Formula; Symmetry; Case; Method; Remark; Result; observed
tetragonal Br2 Cl2 Rb2 Zn1; I4/mmm; -; SevenNet-l3i5 (machine-learned potential); -; formation energy from the elements -1.55 eV per atom; -
tetragonal Al1 In1 Ni2 Ta2; P-4m2; -; DFT (PBEsol); -; lowest optical phonon frequency at Γ (imaginary shown as negative) 94.84 1/cm; -
tetragonal Mo1 Se4 Sn1; I41md; -; r2SCAN meta-GGA; -; formation energy from the elements -0.27 eV per atom; -
monoclinic N1 Sc4 Zr1; C2/c; -; r2SCAN meta-GGA; -; DOS near E_F (about ±0.4 eV) 1.058 states/eV per atom; -
tetragonal Au1 Nb1 Rh1; I4mm; -; vdW-DF-cx; doubtful: it includes the strain energy of another functional's geometry; formation energy from the elements -0.32 eV per atom; -
monoclinic Al6 Cu1 Ru2; C2/c; -; r2SCAN meta-GGA; -; formation energy from the elements -0.30 eV per atom; -
orthorhombic C1 K1 N1 S1; Pbcm; +3% [100] uniaxial strain; SCAN; -; calculated band gap 4.48 eV; -
monoclinic Cu1 Mn1 Na1 Se2; Cm; +1.6% isotropic strain within the (001) plane; PBEsol+DMFT; -; calculated band gap 1.30 eV; -
trigonal Ag2 Li7; P-31m; -; PBEsol+D3(BJ); doubtful: it includes the strain energy of another functional's geometry; formation energy from the elements -0.07 eV per atom; -
BaCuZn2; Cmcm; +2% biaxial strain in the (100) plane; DFT (PBEsol); -; volume 22.3 Å3/atom; -
monoclinic Cd2 Mg8 S1 Se3 Te6; Pm; -; PET-OMAD-S (machine-learned potential); without LO-TO splitting; highest phonon wavenumber at q = 0 (without LO–TO splitting) 327 1/cm; -
tetragonal Co2 Mo1; I41/amd; in the unit cell of TaCo2; SOGGA; -; calculated band gap 0.00 eV; -
cubic perovskite BaBiO3; -; -; MACE-MPA-0 (machine-learned potential); -; volume 17.3 Å3/atom; BaBiO3 (C2/m): volume 16.42 Å³/atom (diffraction)
tetragonal Sc1 Si4 Ti1 Zr4; P4/m; -; DFT (PBEsol); -; incompressibility 136 GPa; -
tetragonal Cd1 Cu2 O4; I41/a; +1.5% isotropic strain within the (001) plane; r2SCAN meta-GGA; -; calculated smallest valence-to-conduction band gap at the same k-point 0.520 eV; -
monoclinic Bi3 Sb1 Si2 Zn2; C2; -; DFT (PBEsol); without LO-TO splitting; highest phonon wavenumber at q = 0 (without LO–TO splitting) 311 1/cm; -
monoclinic In1 Y1 Zn1; C2/m; -; r2SCAN meta-GGA; -; DOS near E_F (about ±0.2 eV) 0.638 states/eV per atom; -
orthorhombic Co5 Pd1 Ti6; Immm; -; MACE-MPA-0 (machine-learned potential); without LO-TO splitting; highest phonon wavenumber at q = 0 (without LO–TO splitting) 282 1/cm; -
cubic B1 Nd1 Rh3; Pm-3m; -; WC; -; calculated band gap 0.00 eV; -
cubic In1 Mn4 Zr1; F-43m; UUDD spin arrangement; HSE06 hybrid DFT; -; calculated band gap 0.00 eV; -
monoclinic N2 S1 Sr2; C2/c; -; r2SCAN meta-GGA; -; average distance from the Sr site to its 7 nearest neighbors 2.862 Å; -
hexagonal Hf2 In1 O1; P63/mmc; -; TPSS; -; DOS near E_F (about ±0.2 eV) 0.624 states/eV per atom; -
K2NbBr4I2; I4/mmm; -; r2SCAN meta-GGA; -; "crystallographic density D_x 3.896 g/cm³; ⟨d_NN⟩ 2.881 Å; cell parameter a 7.483 Å; c 11.33 Å; average distance from the K site to its 12 nearest neighbors 3.832 Å"; -
tetragonal Al2 Ir4 Mg1 Zn1; I4/mmm; -; HSE06 hybrid DFT; doubtful: it includes the strain energy of another functional's geometry; formation energy from the elements -0.82 eV per atom; -
cubic Be1 Li2 Si1; F-43m; -; RPA@r2SCAN; -; formation energy from the elements -0.18 eV per atom; -
Mn2Cu9Sb; P4/mmm; at 4.5 GPa; r2SCAN meta-GGA; -; volume 12.8 Å3/atom; -
cubic Se1 Sr1; Pm-3m; in the unit cell of BaSe; HSE06 hybrid DFT; -; calculated band gap 2.23 eV; unstrained Se1 Sr1 (NaCl structure, Fm-3m): band gap 3.81 eV (2 K, indirect, X-Gamma)
Si2Te3; P-31m; -; LDA+SOC; -; DOS near E_F (about ±0.2 eV) 0.382 states/eV per atom; -
ScRhGe; P-62m; +0.8% uniaxial strain along [11-20]; vdW-DF2; -; DOS near E_F (about ±0.2 eV) 0.426 states/eV per atom; -
CaCdPH; P63mc; -; WC; doubtful: it includes the strain energy of another functional's geometry; formation energy from the elements -0.65 eV per atom; -
Pb3SnS4; Cmmm; -; DFT-LDA; -; volume 24.1 Å3/atom; -
IrRhSi2; P21/m; +1% biaxial strain in the (010) plane; r2SCAN meta-GGA; -; "longest Ir–X distance (X = first-shell neighbor) 3.111 Å; (010) out-of-plane strain -1.454 %"; -